Mo4CrMn3 (P4/mmm)
functional: vdW-DF-C09
magnetic moment: 0.0 μB/atom

Ru6Cd5P (Immm)
functional: HSE06 hybrid DFT
magnetic moment: 0.6 μB/atom

Cs2MnF6 (P-3m1), -2% biaxial strain in the (0001) plane
functional: HSE06 hybrid DFT
magnetic moment: 0.3 μB/atom

HfFeGe (P63/mmc)
functional: WC
magnetic moment: 0.2 μB/atom

VMnPd6 (P4/mmm)
functional: HSE06 hybrid DFT
magnetic moment: 0.9 μB/atom

NaCrSe2 (R-3m)
functional: PBEsol+SOC
magnetic moment: 0.8 μB/atom
experimental value: saturation moment per atom = 0.75 μB (single crystal, in a saturating field, 2 K, SQUID magnetometry)

Rb3RhO4 (I4/mmm)
functional: SCAN
remark: doubtful: the run may have ended in a false, metastable or unconverged electronic or spin state
magnetic moment: 0.0 μB/atom

MnAgCu2 (R-3m), under 15 GPa pressure
functional: r2SCAN meta-GGA
magnetic moment: 0.0 μB/atom

Fe3C (R-3c), spins parallel
functional: GGA-PBEsol
magnetic moment: 1.3 μB/atom
experimental value: Fe3C (cementite, Pnma): saturation moment per atom = 1.2 μB (291 K, average per Fe atom at 18 C)

CdTiVO4 (Cm)
functional: HSE06 hybrid DFT
magnetic moment: 0.4 μB/atom

Mn4Se3S (P-43m)
functional: r2SCAN meta-GGA
remark: not the ground state
magnetic moment: 2.5 μB/atom

Ni7Cu2 (C2/m)
functional: PBEsol+SOC
magnetic moment: 0.4 μB/atom

ScAgCu2F8 (I-4), +1.2% biaxial strain in the (001) plane
functional: HSE06 hybrid DFT
magnetic moment: 0.2 μB/atom

MnZn2 (P4/mmm)
functional: DFT-LDA
remark: not the ground state
magnetic moment: 0.9 μB/atom

BaMn2Al2 (I4/mmm), with the lattice vectors of BaMn2Sn2
functional: r2SCAN-L
magnetic moment: 0.0 μB/atom

Mg2VO3 (Immm), uniaxial [010] strain of -1%
functional: r2SCAN meta-GGA
magnetic moment: 0.0 μB/atom